First-principles data

RhCo2Ni [P4mm], (110) surface, 5.4 Å film by PBEsol -> surface energy σ 2.72 J/m^2
Pt3Al [I4/mcm], gallium replacing aluminum (Ga_Al), 1 in 8 by PBEsol -> density of states N(E) averaged over approximately EF ± 0.4 eV 0.520 states/eV per atom
HfWCr4 [F-43m], Ti substituting for Cr, 1 in 16 by PBEsol -> ΔE_sub -0.09 eV
FrYO2(11-20) [P6_3/mmc], 3.5 Å film by PBEsol -> surface energy σ 0.47 J/m^2
Ca2TiRh4As3 [P-4m2], antimony replacing arsenic (Sb_As) (4-fold site), 1 in 9 by r2SCAN -> density of states N(E) averaged over approximately EF ± 0.4 eV 0.586 states/eV per atom
Ag2SnTe3 [Fdd2] by HSE06 -> calculated VBM–CBM gap 0.21 eV; vs experiment: Ag2SnTe3 (phase not stated): band gap = 0.08 eV (electrical)
Ca3InN3 [P6_3/m], neutral indium vacancy (V_In), 28-atom cell by r²SCAN+D4 -> total magnetic moment per cell 3 μ_B, maximum local spin moment 0.782 μ_B
Sn2GeSi2 [C2/m], indium replacing germanium (In_Ge), 1 in 6 by PET-OMAD-S (machine-learned potential) -> ΔE_sub 0.74 eV
WPt2(001) [Cmcm], 11.3 Å film by HSE03 -> vacuum work function 5.43 eV
Cs3CoCl5 [I4/mcm] by AM05+U -> maximum local spin moment 2.594 μ_B; vs experiment: ordered moment = 3.2 μB (tetragonal, for Co, neutron diffraction)
TiVNi2Si2Ge2 [Fmmm] by MACE-MPA-0 (machine-learned potential) (remark: doubtful: it relaxed to a cell whose proportions differ from the given one's by over 8%) -> transverse sound velocity vt of the polycrystalline aggregate 2.673 km/s, Debye temperature derived from elastic moduli 381.1 K
Ga2AsSb [Cm] by HSE06 -> calculated max. energy gap near EF 0.761 eV, calculated E_LUMO − E_HOMO 0.761 eV; vs experiment: GaAs0.5Sb0.5 (alloy, F-43m): band gap = 0.81 eV
Pd6Ga6Al2Cd [R-3] by r2SCAN -> cell volume per atom 16.6 Å³/atom
NbS2, arsenic replacing sulfur (As_S) in a sheet, 1 in 24 by LDA -> density of states N(E) averaged over approximately EF ± 0.4 eV 0.397 states/eV per atom
RbZn2BO3Cl2 [R32] by SevenNet-l3i5 (machine-learned potential) -> compression modulus 30 GPa
eta-AuSn4 [Ccce] by HSEsol -> calculated VBM–CBM gap 0.00 eV
NaGeP [P6_3mc], neutral interstitial hydrogen (H_i), 24-atom cell, from the pure elements by LDA (remark: doubtful: it includes the strain energy of another functional's geometry) -> energy of formation 0.46 eV
La2Rh3Zn [R-3m], neutral antisite lanthanum on the rhodium sublattice (La_Rh), 24-atom cell by PBEsol -> density of states N(E) averaged over approximately EF ± 0.4 eV 0.586 states/eV per atom
AgCuAl [P21/m] by SOGGA -> calculated VBM–CBM gap 0.00 eV
Ag3CuIn8 [P422], neutral Cu-on-Ag antisite (site 1 of 3), 24-atom cell by HSE06 -> density of states N(E) averaged over approximately EF ± 0.4 eV 0.332 states/eV per atom
Si2Te3, neutral Te-on-Si antisite (4-fold site) in a sheet, 30-atom cell by r2SCAN (remark: doubtful) -> vacuum work function 4.47 eV
BaZn2(110) [Imma], 10.5 Å film by HISS (remark: doubtful: it includes the strain energy of another functional's geometry) -> surface energy σ 0.58 J/m^2
KSeO4 [P-1] by r2SCAN -> formation energy per atom -1.05 eV atom⁻¹
Ni3Sn2 [C2/m], Al substituting for Sn (6-fold site), 1 in 12 by LDA (remark: doubtful: it includes the strain energy of another functional's geometry) -> ΔE_sub -0.74 eV
B2 CoAl [Pm-3m], arsenic replacing aluminum (As_Al), 25% As by PBEsol+DMFT -> highest long-lived on-site d-electron moment in the paramagnetic (PM) phase 0.320 μ_B, instantaneous d-shell moment (maximum over sites) 1.336 μ_B
SrCaHfBiO6 [Cm] by r2SCAN -> volumetric mass density 7.131 g/cm^3, mean distance to the closest neighbouring atom 2.153 Å, a-axis lattice constant 10.06 Å, b 5.894 Å, lattice parameter c 5.855 Å, conventional unit cell angle β 124.9 °
ZrPtSSe3 [Cm], ultrathin sheet, 2 layers by rVV10 (remark: doubtful) -> direction-averaged hole mass mh (harmonic mean) 0.545 m_0
HfZrFe2Cu [Cc] by OFR2 -> density of states N(E) averaged over approximately EF ± 0.4 eV 1.057 states/eV per atom
Mg2ScCu [I4/mmm] by PBEsol -> density of states N(E) averaged over approximately EF ± 0.2 eV 0.725 states/eV per atom, Hill shear modulus 30.91 GPa, E_VRH 78.58 GPa, second-order elastic constant C11 92.65 GPa, second-order elastic constant C12 33.48 GPa, second-order elastic constant C13 48.28 GPa
RhAg2In [P4/mmm], neutral antisite indium on the rhodium sublattice (In_Rh), 32-atom cell by vdW-DF -> density of states N(E) averaged over approximately EF ± 0.4 eV 0.376 states/eV per atom
Mg3ZnGe2Si2O12 [P1] by revTPSS (remark: doubtful: it includes the strain energy of another functional's geometry) -> formation energy per atom -2.37 eV atom⁻¹
ceria (CeO2), (111) surface plane, 15.6 Å film by HSEsol -> calculated minimum direct band gap 3.626 eV; vs experiment: bulk CeO2 (fluorite, Fm-3m): smallest direct gap = 3.37 eV (powder, diffuse reflectance)